First-principles data

RPBE predicts that Pd1 Ru1 Si6 Ti1 (space group #156) has a density of states within about 0.2 eV of the Fermi level of 0.482 states/eV per atom. GGA-PBEsol gives Ca2 O6 Sn1 Zr1 (space group #123) an energy of formation of -2.73 eV/atom. GGA-PBE gives S3 Sn1 Sr1 (space group #160) (remark: doubtful: it includes the strain energy of another functional's geometry) an energy of formation of -0.70 eV/atom. GGA-PBE gives VMn2Al (space group P4/mmm) (remark: doubtful: the average over energy may be far from the value at the Fermi level itself, and can even change the other way) a spin polarisation near the Fermi level of -69.30 %. GGA-PBE predicts that Cu4 In1 Mn1 (space group #186) has a lattice constant a of 4.969 Å and a lattice constant c of 7.980 Å. DFT-LDA gives Pt3 S2 Se4 (space group #8) (+1% strain applied along the [001] axis) a longest distance from S to its first shell of neighbours of 2.407 Å and a mean transverse strain of -0.260 %. DFT-LDA predicts that B1 zirconium monocarbide (+4.5% strain applied along the [001] axis) has a lowest optical phonon at the zone centre (negative if imaginary) of 321.6 cm⁻¹. vdW-DF-C09 predicts that ordered CdS0.75Te0.25 (space group #156) (biaxial ε_∥ = -2.4%, (0001) plane) has a volume of 26.6 Å³/atom. vdW-DF-cx gives InScO3 (space group P3m1) (+1.2% biaxial strain in the (11-20) plane) a hole mass (harmonic mean over directions) of 1.180 m_e. r²SCAN+rVV10 gives SnSSe (space group C2/m) (remark: doubtful: it includes the strain energy of another functional's geometry) an energy of formation of -0.52 eV/atom. r2SCAN meta-GGA gives YGaAlN3 (space group P3m1) a hole mass (harmonic mean over directions) of 0.588 m_e. GGA-PBEsol gives C2 Ta1 V1 (space group #156) (in the unit cell of TaSiC2) a density of states within about 0.2 eV of the Fermi level of 0.818 states/eV per atom, a mean Fermi velocity of 3.053 10⁵ m/s, a Drude plasma energy (mean over directions) of 4.710 eV, a Drude plasma energy (in the basal plane) of 3.624 eV, a Drude plasma energy (along c) of 6.348 eV and a resistivity times mean free path, ρλ (mean over directions) of 8.540 10⁻¹⁶ Ω m². r2SCAN meta-GGA predicts that Ag1 Sn1 (space group #123) has a density of states within about 0.2 eV of the Fermi level of 0.344 states/eV per atom and a mean Fermi velocity of 12.47 10⁵ m/s. PBEsol+SOC predicts that diamond cubic tin (biaxial ε_∥ = +0.75%, (001) plane) has a density of states within about 0.2 eV of the Fermi level of 0.085 states/eV per atom. GGA-PBEsol predicts that ScHf2TaO8 (space group I-4) (+1% biaxial strain in the (001) plane) has a calculated band gap of 3.67 eV. GGA-PBEsol predicts that Cr1 Mn2 Se3 (space group #12) has a net moment of 0.15 μB/atom. GGA-PBE predicts that As1 Cd1 P1 Ti1 (space group #160) has a calculated smallest direct gap of 1.183 eV. r2SCAN meta-GGA predicts that Sr2ZnH6 (space group I4/mmm) (remark: doubtful) has a hole mass (harmonic mean over directions) of 0.300 m_e. rev-vdW-DF2 predicts that trigonal GST-225 has a lattice constant a of 4.277 Å, a lattice constant c of 17.12 Å, a density of 6.286 g/cm³, a mean distance to the nearest neighbour of 3.000 Å, a shortest distance from Ge to its first shell of neighbours of 2.985 Å and a longest distance from Ge to its first shell of neighbours of 3.008 Å. Measurements on it find a = 4.2, c = 17.2 Å (stable trigonal, electron diffraction) and a density of 6.35 g/cm³ (trigonal, single crystal, X-ray density). GFN1-xTB (tight binding) predicts that ordered Sn0.1Si0.4Ge0.5 (space group #119) (biaxial ε_∥ = -2.4%, (001) plane) (remark: doubtful: the gap is so narrow that the bands may be crossed or inverted) has a calculated band gap of 0.14 eV. GGA-PBE gives Cu1 Pd1 Sn8 (space group #21) (+1.2% strain applied along the [100] axis) a lattice constant a of 6.574 Å, a lattice constant b of 11.78 Å, a lattice constant c of 6.422 Å, a density of 7.477 g/cm³, a mean distance to the nearest neighbour of 2.813 Å and a shortest distance from Cu to its first shell of neighbours of 2.796 Å. GFN1-xTB (tight binding) predicts that ordered Ga0.5Al0.5Sb0.25As0.75 (space group #38) (+1.5% strain applied along the [010] axis) has a volume of 24.0 Å³/atom. TPSS predicts that S1 Se1 Te1 Zn3 (space group #44) (remark: doubtful: it includes the strain energy of another functional's geometry) has an energy of formation of -0.58 eV/atom. GGA-PBEsol gives NaI (space group Fm-3m) a lattice constant a of 6.392 Å, a density of 3.812 g/cm³, a mean distance to the nearest neighbour of 3.196 Å, a shortest distance from I to its first shell of neighbours of 3.196 Å and a longest distance from I to its first shell of neighbours of 3.196 Å. In experiments on it, a = 6.46 Å (300 K) and the density is 3.67 g/cm³ (nominal density). revPBE predicts that Cu2BiSbS4 (space group P21/m) (remark: doubtful: it includes the strain energy of another functional's geometry) has an energy of formation of -0.21 eV/atom. GGA-PBEsol gives Lu-123 (LuBa2Cu3O7) (remark: doubtful) a density of states within about 0.4 eV of the Fermi level of 0.317 states/eV per atom. SevenNet-0 (machine-learned potential) gives chromium tantalate (CrTaO4) (space group #63) a lowest optical phonon at the zone centre (negative if imaginary) of 88.67 cm⁻¹. PET-MAD-S 1.6 (machine-learned potential) predicts that As2 Ga3 Sb1 (space group #156) has a lowest optical phonon at the zone centre (negative if imaginary) of 50.69 cm⁻¹. GGA-PBEsol predicts that Ba4 Nb2 O9 (space group #176) (under biaxial strain of +2.4% in the (0001) plane, other dimensions fixed) has a mean distance to the nearest neighbour of 2.166 Å, a shortest distance from O to its first shell of neighbours of 1.897 Å and a longest distance from O to its first shell of neighbours of 2.173 Å. MS2 gives an isolated sheet of Bi5 Sb1 Se1 Te8 (in-plane ε_xx = ε_yy = -2%) a mean electron mass of 0.12 m_e. BLYP gives Au2 Cu1 In3 Sn6 (space group #156) (biaxial ε_∥ = +0.8%, (0001) plane) a calculated band gap of 0.00 eV. r2SCAN meta-GGA gives ThCr2Si2-type LaCo2P2 (space group I4/mmm) (spins alternating (100) planes) a density of states within about 0.4 eV of the Fermi level of 0.737 states/eV per atom and a largest spin moment on one atom of 0.000 μB. Experiment gives LaCo2P2 (tetragonal ThCr2Si2-type, I4/mmm) an ordered moment of 0.44 μB (for Co, neutron powder diffraction).